Calculated properties

When L12 HfPt3 (space group Pm-3m) is calculated with DFT-LDA, the wavenumber of the lowest-lying optical phonon at the Brillouin zone centre (negative if imaginary) is 119.0 cm⁻¹.

When Na2AcYTe2S2 (space group P2/m) is calculated with GGA-PBEsol, the volume per atom is 29.7 A^3/atom.

When Lu2SnSe (space group R-3m) is calculated with DFT-LDA, the calculated Eg is 0.00 eV.

When HfSn2PtS8 (space group C2/m) (-1.5% biaxial strain in the (100) plane) is calculated with r²SCAN, the volume per atom is 22.4 A^3/atom.

When ordered Ba0.5Ca0.5As (space group P-6m2) is calculated with optB88-vdW, the Hill-averaged shear modulus GH is 23.89 GPa, the E_VRH is 60.12 GPa, the second-order elastic constant C11 is 71.56 GPa, the second-order elastic constant C12 is 32.02 GPa, the second-order elastic constant C13 is 22.37 GPa and the second-order elastic constant C33 is 76.62 GPa.

When SrSnSe2 (space group Cm) is calculated with r²SCAN, the electron band mass is 0.23 m_0.

We ran PET-OMat-S (machine-learned potential) on CrPdNi4 (space group F-43m) (remark: not the ground state) and found that its bulk modulus B is 168 GPa.

We ran vdW-DF2 on ordered In0.5Al0.25Ga0.25Se (space group C2) and found that its wavenumber of the lowest-lying optical phonon at the Brillouin zone centre (negative if imaginary) is 16.06 cm⁻¹.

Experimentally, Ca3GeO (Pm-3m) has a volume of 21.14 Å³/atom (diffraction). When cubic antiperovskite Ca3GeO (space group Pm-3m) is calculated with DFT-LDA, the volume per atom is 19.7 A^3/atom.

We ran PET-MAD-S 1.6 (machine-learned potential) on ZrTaSi (space group I4/mmm) (+4.5% shear strain between [001] and [100]) and found that its strain energy Es is 9.057 meV atom⁻¹ and its shear component of the stress tensor is 3.615 GPa.

When Si5C (space group I-4m2) (+2.25% biaxial strain in the (001) plane) is calculated with GGA-PBEsol, the volume per atom is 16.8 A^3/atom.

When Y2CS (space group R3m) (-0.75% biaxial strain in the (11-20) plane) is calculated with MS1, the strain energy Es is 1.713 meV atom⁻¹ and the average in-plane stress (tensile positive) is -1.802 GPa.

As measured, unstrained Pt3Ag (Pm-3m) has a volume of 14.83 Å³/atom (diffraction). When L12 Pt3Ag (space group Pm-3m) (+2% uniaxial strain along [110]) is calculated with PET-OMat-S (machine-learned potential), the volume per atom is 16.1 A^3/atom.

When Pb4SnS4Se (space group R-3m) (-1% biaxial strain in the (0001) plane) is calculated with PET-MAD-S 1.6 (machine-learned potential) (remark: without LO-TO splitting), the highest optical phonon frequency at Γ is 254 cm⁻¹.

We ran TPSS on NaBrF2 (space group P63/mmc) and found that its calculated lowest direct bandgap is 1.994 eV.

When Zn7SeTe6 (space group R3m) is calculated with Stillinger-Weber (force field), the volume per atom is 27.5 A^3/atom.

We ran BEEF-vdW on MoCu3 (space group P63/mmc) (on the lattice of MoIr3) (remark: doubtful: the average over energy may be far from the value at the Fermi level itself, and can even change the other way) and found that its average DOS within approximately ±0.2 eV of the Fermi level is 1.017 states/eV per atom.

When β-cristobalite silicon dioxide (space group I-42d) (+3% uniaxial strain along [100]) is calculated with GGA-PBEsol, the strain energy Es is 2.035 meV atom⁻¹ and the uniaxial stress (tension positive) is 1.793 GPa.

We ran HSE12s on HfSi5C4Ge2 (space group P3m1) and found that its volume per atom is 14.0 A^3/atom.

We ran HSE on Ba4PBiO (space group I4mm) and found that its calculated lowest direct bandgap is 1.151 eV and its direction-averaged hole mass mh (harmonic mean) is 0.316 m_0.

When PdAu2Zn2 (space group R-3m) (at 3 GPa) is calculated with r²SCAN, the volumetric strain is -2.047 %.

When Ni5Cu (space group P4/mmm) is calculated with DFT-LDA, the magnetic moment per atom is 0.45 μB per atom.

We ran GGA-PBEsol on BSi2Bi (space group I-42d) and found that its second-order elastic constant C33 is 125.8 GPa, its second-order elastic constant C44 is 66.47 GPa, its Poisson's ratio (Hill) is 0.263, its polycrystalline longitudinal elastic wave velocity vl is 5.083 km s⁻¹, its shear sound speed (polycrystalline) is 2.881 km s⁻¹ and its Debye temperature derived from elastic moduli is 356.6 K.

We ran GGA-PBEsol on ordered Mg0.25Hg0.75Se0.25Te0.75 (space group Cm) and found that its formation enthalpy is -0.31 eV per atom.

We ran HSE on VPtSi (space group Pnma) (remark: not the ground state) and found that its magnetic moment per atom is 0.41 μB per atom.

When ordered Hf0.25Zr0.25Ti0.5S2 (space group P3m1) is calculated with MACE-MPA-0+D3(BJ) (machine-learned potential), the formation enthalpy is -1.50 eV per atom.

We ran r²SCAN on SrCu2Te2 (space group I4/mmm) and found that its electron band mass is 0.24 m_0.

We ran GGA-PBEsol on Na2LiInBrCl5 (space group P1) and found that its shear sound speed (polycrystalline) is 1.704 km s⁻¹ and its Debye temperature derived from elastic moduli is 191.1 K.

When CuAg7Ge (space group Imm2) is calculated with GGA-PBEsol, the volume per atom is 16.1 A^3/atom.

We ran GGA-PBEsol on AlVW (space group P3m1) and found that its second-order elastic constant C13 is 107.6 GPa, its second-order elastic constant C33 is 397.1 GPa, its second-order elastic constant C44 is 77.66 GPa, its Drude ħω_p (rms average over x, y and z) is 3.733 eV, its intraband plasma frequency ωp (E ∥ ab) is 3.977 eV and its intraband plasma frequency ωp (E ∥ c) is 3.189 eV.

When 2H-barium nickelate (-3% uniaxial strain along [0001], other dimensions held) is calculated with HISS+SOC, the calculated Eg is 3.87 eV.

We ran r²SCAN on ScNi2P2 (space group I4/mmm) and found that its volume per atom is 12.9 A^3/atom.